Computed values

C1 K4 Se1 Zn1 [R3m]; DFT-PBE; calculated bandgap: 0.00 eV
α-dimagnesium silicate, under 4.5 GPa; HSE06@PBE; calculated bandgap: 6.87 eV; vs lab value: Mg2SiO4 (forsterite, Pnma) at ambient pressure: band gap = 8.7 eV (300 K, normal-incidence specular reflectance)
PdAg5Sn2 [Pmm2]; PET-OMat-S (machine-learned potential); GH: 19.53 GPa; Young's modulus (Voigt–Reuss–Hill average): 54.18 GPa; Poisson's ratio from the Hill-averaged bulk and shear moduli: 0.387; longitudinal sound velocity vl (polycrystalline): 3.304 km/s; transverse sound velocity vt of the polycrystalline aggregate: 1.417 km/s; Debye temperature (elastic): 179.1 K
Al1 C1 Nb1 Ti1 [P-3m1]; PET-OMat-S (machine-learned potential); E_form: -0.64 eV per atom
Ca2CoF6 [Cmce]; PBE+U; magnetization M: 0.33 Bohr magnetons per atom
Al1 As1 P1 Tl1 [P3m1]; DFT-PBEsol; softest optical mode frequency at q = 0 (negative if unstable): 47.74 cm⁻¹
As3 Ga1 Y2 [Cmcm], under 6 GPa; DFT-PBE; length of lattice vector a: 4.314 Å; cell parameter along the b axis: 25.17 Å; c: 5.666 Å; theoretical density: 5.099 g cm⁻³; average nearest-neighbor distance: 2.584 Å
disilver selenide (Ag2Se) [Fm-3m], (001) in-plane biaxial strain of -2.4%; PBE+D3(BJ); average volume per atom: 21.1 Å³ per atom; vs lab value: unstrained Ag2Se (P212121): volume = 19.86 Å³/atom (290 K, diffraction)
Ti2Ta2Ru5Al [Amm2], +1% uniaxial strain along [001]; DFT-PBEsol; average volume per atom: 14.6 Å³ per atom
ordered Zr0.25Ti0.75N [C2/m], (010) in-plane biaxial strain of +2%; DFT-PBE; density of states within about 0.2 eV of the Fermi energy: 0.434 states/eV per atom; total energy per atom referenced to zero strain: 12.29 meV/atom; average in-plane stress (tensile positive): 9.484 GPa
SnF4 [I4/mmm], -1.6% biaxial strain in the (001) plane; SCAN; calculated bandgap: 4.07 eV
Mo1 Te4 Ti1 [P4/mmm], (001) in-plane biaxial strain of +0.75%; SevenNet-0 (machine-learned potential); total energy per atom referenced to zero strain: 1.249 meV/atom; average in-plane stress (tensile positive): 1.025 GPa